DFT results

FeRhPtNi (Pmmm) | r2SCAN meta-GGA | density of states within about 0.2 eV of the Fermi level 0.490 states/eV per atom | mean Fermi velocity 4.711 10⁵ m/s | spin polarisation near the Fermi level -22.80 % | largest spin moment on one atom 3.363 μB
In3BNAs3 (R3m) | HSE06 hybrid DFT | density of states within about 0.2 eV of the Fermi level 0.102 states/eV per atom
LuPd3B (Pm-3m) | HSE06 hybrid DFT | volume 15 Å³ per atom [experiment: volume = 13.68 Å³/atom (diffraction)]
Ba3Mn2FeO9 (P3m1), +0.75% biaxial strain in the (0001) plane | MACE-MPA-0 (machine-learned potential) (remark: doubtful) | volume 13 Å³ per atom
K2BaTa2O7 (I4/mmm) | SevenNet-0 (machine-learned potential) | formation energy -2.8 eV per atom
ordered GeSe0.25S0.75 (P1) | PET-OMat-S (machine-learned potential) (remark: doubtful: it includes the strain energy of another functional's geometry) | energy relative to the Cm order -0.197 meV/atom
HfTi2N3 (C2/m), +0.5% biaxial strain in the (010) plane | r2SCAN meta-GGA | density of states within about 0.4 eV of the Fermi level 0.387 states/eV per atom | energy relative to the unstrained cell 0.892 meV/atom | mean in-plane stress, positive in tension 3.023 GPa
MgMnZn2N (P4/mmm) | DFT-LDA (remark: not the ground state; doubtful: it includes the strain energy of another functional's geometry) | formation energy 0.2 eV per atom